{"compound": "ZnTe", "space_group": "F-43m", "method": "r²SCAN+rVV10 and r²SCAN", "scattering efficiency of the most intense Raman band [×10⁻⁹ per cm per sr]": 11, "Raman scattering efficiency integrated over the whole spectrum [×10⁻⁹ per cm per sr]": 11}
{"compound": "Cu2NpIrO8", "space_group": "Cmmm", "method": "r²SCAN+U", "principal EFG component Vzz at the Ir site [×10²¹ V/m²]": -10.6, "EFG asymmetry parameter η at the Ir site": 0.77}
{"compound": "MnNi5Al4", "space_group": "P4/mmm", "method": "r²SCAN + spin-orbit coupling", "magnetic anisotropy constant K [MJ/m³]": -0.41, "magneto-crystalline anisotropy energy E_MCA [meV per magnetic atom]": -0.10}
{"compound": "Y2CoP", "space_group": "Amm2", "method": "r²SCAN + spin-orbit coupling", "magnetic anisotropy constant K [MJ/m³]": 0.049, "magneto-crystalline anisotropy energy E_MCA [meV per magnetic atom]": 0.025}
{"compound": "fergusonite YNbO4", "space_group": "C2/c", "system": "Nb on Y's site, in the growth that favours it most", "method": "r²SCAN with HSE06 band edges", "remark": "further charges may be stable", "defect formation energy at mid-gap [eV]": -0.92}
{"compound": "IrSe2F", "space_group": "C2/m", "system": "193Ir Mössbauer spectrum", "method": "DFT (r2SCAN)", "ΔEQ(Ir) [mm/s]": -3.91, "principal EFG component Vzz at the Ir site [×10²¹ V/m²]": -23.9, "EFG asymmetry parameter η at the Ir site": 0.62}
{"compound": "Co3Ni2Ir4", "space_group": "C2/m", "method": "r²SCAN + spin-orbit coupling", "anisotropy field Ba [T]": 17}
{"compound": "Ti5VNi4", "space_group": "Pmma", "method": "DFT (r2SCAN)", "density of states at the Fermi energy [per eV per atom]": 0.89}
{"compound": "Cu2CdSnTe3Se", "space_group": "Cm", "method": "GW (G0W0@HSE06)", "theoretical E_gap [eV]": 0.82}
{"compound": "beta-FeP4", "space_group": "C2/c", "method": "r²SCAN + spin-orbit coupling", "remark": "The undoped crystal's own electrons and holes change the coefficient by 10 μV/K or more up to 10¹⁸ per cm³ at 900 K, and the second set's often at heavier doping and lower temperature too. Those values hang on the gap, and on giving electrons and holes the same relaxation time. r2SCAN usually makes a gap too narrow", "undoped Seebeck coefficient at 600 K [μV/K]": -68}
{"compound": "Zr2MnFe", "space_group": "P4/mmm", "method": "DFT (r2SCAN)", "average spin moment ms per Mn site including the moments it induces [Bohr magnetons]": 2.7, "average spin moment ms per Fe site including the moments it induces [Bohr magnetons]": 1.69}
{"compound": "sulvanite Cu3VS4", "space_group": "P-43m", "method": "GW (G0W0@r²SCAN)", "theoretical E_gap [eV]": 1.98, "experiment": "band gap 1.3 eV (infrared absorption edge)"}
{"compound": "CuAuAl2O4", "space_group": "P-6m2", "method": "DFT (r2SCAN)", "NLO coefficient d_powder [pm/V]": 0.14, "d_max for E(2ω) ∥ E(ω) [pm/V]": 0.20, "Miller's delta [pm/V]": 0.001}
{"compound": "BaSr2Te3", "space_group": "P-3m1", "system": "valence-band holes", "method": "r²SCAN + spin-orbit coupling", "maximum power factor divided by relaxation time at 900 K [×10¹⁰ W/(m K² s)]": 26}
{"compound": "La3Co3Au", "space_group": "P21/m", "method": "DFT (r2SCAN)", "magnetic moment [μ_B/atom]": 0.00}
{"compound": "Si", "system": "H in an interstitial position neighboring F in an interstitial position", "method": "hybrid DFT (HSE06)", "pair binding energy for Fermi level at the valence band maximum (positive if bound) [eV]": 0.22, "pair binding energy for Fermi level in the middle of the gap (positive if bound) [eV]": 1.37, "pair binding energy for Fermi level at the conduction band minimum (positive if bound) [eV]": 1.14, "pair binding energy for neutral pair from neutral constituents (positive if bound) [eV]": 2.31}
{"compound": "rhombohedral perovskite LaAlO3", "system": "N replacing O neighboring N replacing O", "method": "hybrid DFT (HSE06)", "pair binding energy for Fermi level at the valence band maximum (positive if bound) [eV]": -0.30, "pair binding energy for Fermi level in the middle of the gap (positive if bound) [eV]": -0.20, "pair binding energy for Fermi level at the conduction band minimum (positive if bound) [eV]": -0.20}
{"compound": "GdPt2Si", "space_group": "Pnma", "method": "DFT (r2SCAN)", "EFG asymmetry parameter η at the Si site": 0.41}
{"compound": "Zr6IrSe2", "space_group": "P-62m", "system": "Mössbauer hyperfine parameters of 193Ir", "method": "DFT (r2SCAN)", "ΔEQ(Ir) [mm/s]": 4.76, "principal EFG component Vzz at the Ir site [×10²¹ V/m²]": 30.9, "EFG asymmetry parameter η at the Ir site": 0.00}
{"compound": "film of titanium monoantimonide on germanium(110)", "method": "DFT (r2SCAN)", "interface energy [J m⁻²]": 0.95}
{"compound": "Rh2MnSi", "space_group": "P4/mmm", "method": "r²SCAN + spin-orbit coupling", "μ_orb of Mn (spins ∥ c) [Bohr magnetons]": 0.013, "orbital magnetic moment of manganese with spins along the a axis [Bohr magnetons]": 0.016}
{"compound": "WO2(TeO3)", "space_group": "Cc", "method": "DFT (r2SCAN)", "polaronic hole mass [m₀]": 2.6}
{"compound": "Bi2TeI", "space_group": "R-3m", "method": "HSE06 + spin-orbit coupling", "undoped thermopower at 300 K with ∇T along a [μV/K]": 5, "intrinsic Seebeck coefficient along the c axis at 300 K [μV/K]": 118, "intrinsic Seebeck coefficient along the c axis at 600 K [μV/K]": 23, "intrinsic Seebeck coefficient along the c axis at 900 K [μV/K]": -49}
{"compound": "BiInTe2", "space_group": "R3m", "system": "Mn replacing Bi, in the growth that favours it most", "method": "r²SCAN+rVV10 with HSE06 band edges", "remark": "further charges may be stable; The perfect crystal gains by a distortion that a defect or a carrier set off in another calculation, so it is probably unstable at 0 K, and these numbers are for the undistorted form", "defect formation energy at mid-gap [eV]": -0.11}